First-principles data

compound  space group  system  method  remark  result  measured
ScMnGe  No. 129  -  r2SCAN meta-GGA  doubtful  average volume per atom 18 Å^3/atom  -
delta-AuSn  No. 194  (0001) biaxial strain, ε = -2%  PBEsol+D3(BJ)  -  average volume per atom 21 Å^3/atom  unstrained AuSn (P63/mmc): volume = 22.35 Å³/atom (diffraction)
Ca2MgSe3  No. 71  -  WC  -  directional harmonic mean hole mass ⟨1/m_h*⟩⁻¹ 0.406 mₑ  -
V2TaC2  No. 15  at the lattice parameters of Zr2TaC2  DFT (PBEsol)  -  total magnetic moment per atom 0.1 μ_B/atom  -
ordered LuW0.5Mo0.5  No. 99  (100) biaxial strain, ε = -1%  DFT (PBEsol)  -  computed electronic band gap 0.0 eV  -
Co4Ni3Ag  No. 115  -  MACE-MPA-0 (machine-learned potential)  -  G_VRH 85.61 GPa; Young's modulus (Voigt–Reuss–Hill average) 221.3 GPa; elastic modulus C11 257.2 GPa; elastic modulus C12 136.6 GPa; elastic modulus C13 142.2 GPa; elastic modulus C33 244.7 GPa  -
Rh4Ir  No. 166  -  DFT (PBEsol)  -  average volume per atom 14 Å^3/atom  -
Co3Pt2Pd2Ni  No. 115  -  PBEsol+SOC  -  total magnetic moment per atom 1.0 μ_B/atom  -
InScZnO4  No. 160  (0001) biaxial strain, ε = +2%  DFT (PBEsol)  -  average volume per atom 13 Å^3/atom  -
YWO4  No. 65  (010) biaxial strain, ε = -1.5%  r2SCAN meta-GGA  -  computed electronic band gap 0.0 eV  -
Hf3GaN2  No. 71  -  WC  -  density of states within about 0.2 eV of the Fermi energy 0.290 states/eV per atom  -
Ta4SnC2As  No. 187  (0001) biaxial strain, ε = +1.6%  CHGNet 0.3.0 (machine-learned potential)  -  energy difference ΔE with respect to the unstrained lattice 1.568 meV/atom; average in-plane normal stress (+ tensile, − compressive) 1.080 GPa  -
K2HgSiTe4  No. 132  P-42m atomic arrangement with 0% mixed pairs  r2SCAN meta-GGA  -  E − E(I-42m ordering) 78.69 meV/atom  -
LiRhSi2  No. 11  -  HSE06 hybrid DFT  -  formation energy per atom -0.5 eV/atom  -
AuInBrI3  No. 1  at the lattice parameters of AuGaBrI3  rVV10  -  computed minimum vertical band gap 1.266 eV  -
BaLuO6I  No. 149  -  DFT (PBEsol)  -  computed minimum vertical band gap 2.238 eV  -
Au2CdSnS4  No. 121  -  DFT-LDA  -  average volume per atom 23 Å^3/atom  -
SrLaSn4  No. 10  -  HSE06 hybrid DFT  -  computed electronic band gap 0.0 eV  -
PtAu4Cu3  No. 47  -  EAM (force field)  -  average volume per atom 15 Å^3/atom  -
Mg3InSn4  No. 47  -  DFT (PBEsol)  -  average volume per atom 24 Å^3/atom  -
In2SnS5  No. 1  -  r2SCAN meta-GGA  -  average volume per atom 30 Å^3/atom  -
Rb3KMg2Pb2  No. 6  -  AM05  -  average volume per atom 43 Å^3/atom  -
rock-salt ScP  No. 225  -  HSE12s  -  density of states within about 0.2 eV of the Fermi energy 0.077 states/eV per atom  -
Y2CrPt3Si4  No. 115  -  SevenNet-l3i5 (machine-learned potential)  -  G_VRH 36.54 GPa; Young's modulus (Voigt–Reuss–Hill average) 101.1 GPa; elastic modulus C11 192.3 GPa; elastic modulus C12 97.48 GPa; elastic modulus C13 134.7 GPa; elastic modulus C33 190.2 GPa  -